We ran PET-MAD-S 1.6 (machine-learned potential) on YAgMg in P63/mmc and found that its bulk modulus is 53 GPa.

When PdPtGe2 in Pmc21 is calculated with PBE, the density of states within about 0.4 eV of the Fermi level is 0.269 states/eV per atom.

We ran LDA on a sheet of ZrAsBr and found that its calculated smallest direct gap is 1.708 eV.

We ran SevenNet-0 (machine-learned potential) on ordered W0.5Mo0.5Co3 in P-6m2 and found that its elastic constant C44 is 65.74 GPa and its highest zone-centre vibration of the computed cell is 281.1 cm⁻¹.

When CsAgO in Cmcm is calculated with PBE, the volume is 31.9 Å³ per atom. Measurements on CsAgO (I4/m) find a volume of 27.01 Å³/atom (diffraction).

When ordered Hf0.5Zr0.5SnO4 in P21 ((2,2) superlattice) is calculated with PBEsol, the energy of formation is -2.60 eV per atom.

We ran PBE on FeCoB2 in Pmma ((1,1) superlattice) and found that its density of states within about 0.4 eV of the Fermi level is 0.659 states/eV per atom, its spin polarisation near the Fermi level is -24.45 % and its largest spin moment on one atom is 0.927 μB.

We ran PBE+D3(BJ) on a sheet of Al2TeSe (two layers, turned 180°, Se over Te) and found that its binding energy of the two layers is 0.185 J/m².